Calculated properties

Crystal  Space group  Case  Theory  Remark  Result  measured
skutterudite Co2Ge3Te3  R-3  -  r2SCAN  -  calculated direct gap E$_g$^dir 0.74 eV  band gap = 0.77 eV (n-type)
barium mercury fluoride (Ba$_2$HgF$_6$)  No. 164  (10$\bar{1}$1) face  r2SCAN  perhaps lowered by a distortion  surface energy γ 0.35 J/m²  -
OTeTi  No. 198  -  r²SCAN+U  -  electronic contribution to the dielectric constant 18.55; lowest optical phonon frequency ω$_{opt}$(Γ) 89 cm-1; frequency of the highest optical mode at the Γ point (LO–TO splitting included) 433 cm-1  -
strontium aluminum rhodium oxide (Sr$_2$AlRhO$_6$)  No. 225  -  r²SCAN, from the optical spectrum  -  Drude plasma frequency 2.13 eV  -
Ge$_7$Mn$_6$O$_{30}$Ti$_5$  No. 2  -  derived from displacements and Berry phases for the dielectric response (r²SCAN+U)  -  lowest polar phonon frequency 101 cm-1  -
calcite-type vanadium borate  -  -  r²SCAN+U+rVV10  -  maximum on-site magnetic moment 1.60 μB; saturation magnetization 0.52 T; ferromagnetic stabilization energy relative to the lowest competing magnetic order 7 meV per magnetic atom  net moment = 0.362 μB/atom (from static magnetisation)
ErRu2Si2  I4/mmm  -  r2SCAN  -  K$_0$ 167 GPa  -
Eu-Ni-In compound EuNiIn$_4$  No. 63  -  r2SCAN  -  cell volume per atom 22.7 Å³ per atom  -